Calculated properties

ScGe (space group Cmcm) / GGA-PBEsol / room-temperature resistivity 20 μΩ-cm
AlBP$_2$ (space group P-4m2) / GGA-PBEsol / Debye temperature (elastic) 701.9 K
wulfenite (PbMoO4) (space group I41/a) / DFT-LDA / E$_{form}$ -2.1 eV per atom; vs expt.: formation enthalpy = -1051.9 kJ/mol (wulfenite, 298.15 K)
L12 Zr$_3$Al, under 4 GPa pressure / PBE+SOC / density of states within about 0.2 eV of the Fermi energy 0.691 states/eV per atom / average v$_F$ 3.574 10⁵ m/s
B2 LuAu (space group Pm-3m) / GGA-PBEsol / volume 21 Å³ per atom; vs expt.: volume = 21.35 Å³/atom (diffraction)
rock salt MgS (space group Fm-3m) / GGA-PBEsol / volume 17 Å³ per atom; vs expt.: volume = 17.61 Å³/atom (diffraction)
BaS$_3$ (space group P-42$_1$m), (110) biaxial strain, ε = -1% / PET-OMat-S (machine-learned potential) / volume 25 Å³ per atom; vs expt.: unstrained BaS3 (P21212): volume = 24.16 Å³/atom (diffraction)
HfNbB$_4$ (space group Pmmm) / GGA-PBEsol / bulk modulus B$_0$ 284 GPa
Hf$_2$CO (space group P-3m1) / r²SCAN / E$_{form}$ -1.9 eV per atom
BP (space group P6$_3$/mmc) / GGA-PBEsol / density of states within about 0.2 eV of the Fermi energy 0.262 states/eV per atom / average v$_F$ 10.46 10⁵ m/s / E − E$_{WZ}$ 1105 meV atom⁻¹
Nb$_2$AsP (space group P-6m2) / PET-MAD-S 1.6 (machine-learned potential) (remark: without LO-TO splitting) / highest-frequency Γ mode without LO–TO splitting 367 cm^-1
LaMg2Ge2 (space group P-3m1) / GGA-PBEsol (remark: without LO-TO splitting) / highest-frequency Γ mode without LO–TO splitting 244 cm^-1